Simulation summary

Pd
functional: PET-OMAD-S (machine-learned potential)
volume: 14.5 Å³/atom
experiment: volume 14.71 Å³/atom (diffraction)

Te1 Zn1, biaxial ε∥ = -1%, (001) plane
functional: LDA
volume: 26.9 Å³/atom
experiment: unstrained Te1 Zn1 (F-43m): volume 28.08 Å³/atom (diffraction)

GaAlN2 in R3m, -1% uniaxial strain along [1-100]
functional: PBE
volume: 11.2 Å³/atom

SnSi3C4 in P-43m
functional: PBEsol
volume: 11.6 Å³/atom

tetragonal Al2 Ga1 In1 N4 in I-42m
functional: PBEsol
volume: 11.8 Å³/atom

trigonal Al1 B2 N2 P1 in P3m1, biaxial ε∥ = +1.5%, (0001) plane
functional: LDA
volume: 9.6 Å³/atom

tetragonal TiH2, at 2.5 GPa
functional: PBE
volume: 7.1 Å³/atom
experiment: TiH2 (I4/mmm) at ambient pressure: volume 7.25 Å³/atom (diffraction)

AlSb in F-43m, +1% biaxial strain in the (001) plane
functional: PBEsol
volume: 29.4 Å³/atom
experiment: unstrained AlSb (F-43m): volume 28.86 Å³/atom (diffraction)

zinc-blende BP in F-43m, +1% uniaxial strain along [111]
functional: SevenNet-l3i5+D3(BJ) (machine-learned potential)
volume: 11.4 Å³/atom
experiment: unstrained BP (F-43m): volume 11.77 Å³/atom (diffraction)

FeSi-type RuSi in P213
functional: PET-OMAD-S (machine-learned potential)
volume: 12.9 Å³/atom

gamma-VH2 in Fm-3m
functional: r2SCAN
volume: 6.1 Å³/atom
experiment: volume 6.49 Å³/atom (diffraction)

wurtzite AlN in P63mc, at 3 GPa
functional: MEAM (force field)
volume: 10.3 Å³/atom
experiment: AlN (P63mc) at ambient pressure: volume 10.43 Å³/atom (diffraction)

rock-salt BaTe in Fm-3m, at 2 GPa
functional: PBE+D4
volume: 40.4 Å³/atom
experiment: BaTe (Fm-3m) at ambient pressure: volume 42.62 Å³/atom (diffraction)

As1 Ga1, [110] axis strained uniaxially by +1.2%
functional: LDA
volume: 22.2 Å³/atom
experiment: unstrained As1 Ga1 (F-43m): volume 22.59 Å³/atom (diffraction)

YSc2InN4 in Cmmm
functional: PET-OMAD-S+D3(BJ) (machine-learned potential)
volume: 12.0 Å³/atom

cubic B6 Y1 in Pm-3m, at 10 GPa
functional: r2SCAN
volume: 9.3 Å³/atom

fluorite CdF2, biaxial ε∥ = +1.6%, (001) plane
functional: PBEsol
volume: 13.3 Å³/atom
experiment: unstrained CdF2 (Fm-3m): volume 13.03 Å³/atom (diffraction)

cubic V in Im-3m
functional: optB88-vdW
volume: 13.3 Å³/atom
experiment: volume 13.83 Å³/atom (diffraction)

rhombohedral Br1 K1 O3 in R3m, at 3 GPa
functional: SevenNet-l3i5 (machine-learned potential)
volume: 16.4 Å³/atom
experiment: Br1 K1 O3 (R3m) at ambient pressure: volume 16.95 Å³/atom (diffraction)

B2 WMo
functional: PET-OMAD-S (machine-learned potential)
volume: 15.5 Å³/atom

rhombohedral Ca1 Ge1 O3 in R-3c
functional: PBEsol
volume: 14.2 Å³/atom
experiment: Ca1 Ge1 O3 (Pnma): volume 10.32 Å³/atom (diffraction)

cubic Au1 Nb3 in Pm-3n
functional: PBE
volume: 17.9 Å³/atom
experiment: volume 17.66 Å³/atom (diffraction)

tetragonal Cl2 Mg1 in P42/mnm
functional: PBEsol
volume: 21.6 Å³/atom
experiment: Cl2 Mg1 (P-3m1): volume 22.68 Å³/atom (diffraction)

trigonal Pb2 S3 Sn1 in P-3m1
functional: PBEsol
volume: 25.0 Å³/atom